DFT results

SCAN+rVV10 predicts that bismuth selenide (space group #8) has a cell volume per atom of 29.2 Å^3/atom. Measurements on Bi2Se3 (R-3m) find a volume of 28.38 Å³/atom (diffraction).
DFT-r2SCAN gives the (0001) surface plane of Ta5W2 (space group #166) (13.0 Å thick layer) a computed band gap of 0.00 eV.